Formula; Symmetry; Case; lab value; Method; Remark; Result
La1 Na1 O6 Sn2; Imm2; at 12 GPa; -; PBEsol+D3(BJ); doubtful: it includes the strain energy of another functional's geometry; enthalpy difference with respect to the P4/mmm structure -65.44 meV per atom
GaAl2As2Sb; P3m1; -; -; PET-OMat-S (machine-learned potential); -; bulk modulus 56 GPa
ordered In0.5Ga0.5Sb; P3m1; -; -; PET-OMAD-S (machine-learned potential); -; bulk modulus 44 GPa
Ba1 Ge2 S6 Sr1; P-6m2; -; -; DFT-PBEsol; -; "density 4.192 g/cm3; mean distance to the closest neighbouring atom 2.575 angstrom; unit-cell edge length a 6.608 angstrom; lattice constant c 5.892 angstrom; average Ge-site bond length (6 nearest neighbors) 2.393 angstrom"
Ag6 Sb1 Sn1; Pmm2; -; -; PET-MAD-S 1.6 (machine-learned potential); -; V/N 19.2 Å^3/atom
face-centered cubic iridium; -; -; volume 14.15 Å³/atom (diffraction); DFT-r2SCAN; -; V/N 14.3 Å^3/atom
B6 Co21 Re2; Fm-3m; -; -; DFT-PBE; -; ΔE_f -0.19 eV/atom
SnCdS2; P4/mmm; -; -; LDA (VWN); -; computed E_g 0.00 eV
In2TaVO8; Amm2; +2.4% uniaxial strain along [010], other dimensions held; -; MACE-MPA-0 (machine-learned potential); -; "E(ε) − E(0) 4.599 meV per atom; applied uniaxial stress (σ > 0 for tension) 4.121 GPa"
B4 Co1 Ir10 Mg4 Ni1; P4/m; -2.4% (001) biaxial strain; -; MACE-MPA-0 (machine-learned potential); -; V/N 12.5 Å^3/atom
Co3 Fe2 Pt1; Cmmm; -; -; EAM (force field); doubtful: the cell is unstable against strain in DFT; bulk modulus 226 GPa
aluminum diboride; P6/mmm; +2.25% (10-10) biaxial strain; -; DFT-PBEsol; -; lowest zone-centre optic mode frequency (negative when imaginary) 250.7 cm⁻¹
39R-silicon carbide; -; -1.5% (11-20) biaxial strain; unstrained SiC (P3m1): volume 10.35 Å³/atom (diffraction); DFT-PBEsol; -; V/N 10.1 Å^3/atom
β-NiZn; Pm-3m; -3.6% [001] uniaxial strain; -; DFT-PBE; -; "DOS within ~0.2 eV of E_F 0.511 states/eV per atom; mean Fermi velocity ⟨v_F⟩ 5.334 10⁵ m/s"
In4Al2B2Sb3As5; Amm2; +1.12% shear strain between [100] and [010]; -; DFT-PBEsol; -; "E(ε) − E(0) 0.197 meV per atom; shear stress σ_s 0.221 GPa"
SiO2; P6522; +1.5% uniaxial strain along [0001]; -; BKS (force field); -; "E(ε) − E(0) 1.141 meV per atom; applied uniaxial stress (σ > 0 for tension) 1.384 GPa"
ordered WS0.75Se1.25; Pm; -; -; MACE-MPA-0+D3(BJ) (machine-learned potential); -; V/N 19.8 Å^3/atom
Ag1 Co1 Ge1 Mn1; F-43m; -; -; PET-OMat-S (machine-learned potential); -; lowest zone-centre optic mode frequency (negative when imaginary) 104.6 cm⁻¹
Al6 Co2 Ni1; P-3m1; -; -; DFT (LDA); -; DOS within ~0.2 eV of E_F 0.584 states/eV per atom
Cd2 Cl6 Hg1; Immm; -; -; DFT-PBEsol; -; ΔE_f -1.12 eV/atom
Ta4BC; I422; +6.75% shear strain between [001] and [100]; -; DFT-r2SCAN; -; "mean distance to the closest neighbouring atom 2.382 angstrom; d_min(C–first shell) 2.381 angstrom; longest C–neighbour distance in the first coordination sphere 2.506 angstrom"
Nb2TiMoO8; Pmmm; -; -; DFT-PBEsol; -; net magnetic moment μ 0.07 μB/atom
Co3 Mn3 Sn2; Amm2; -3% (001) biaxial strain, out-of-plane dimension fixed; -; DFT-r2SCAN; -; "DOS within ~0.2 eV of E_F 0.538 states/eV per atom; spin polarization ratio near the Fermi energy -29.79 %; highest spin moment of any atom 3.502 μ_B"
ordered Sn0.3Ge0.7; R3m; -; -; DFT-PBE; -; ΔE_f 0.07 eV/atom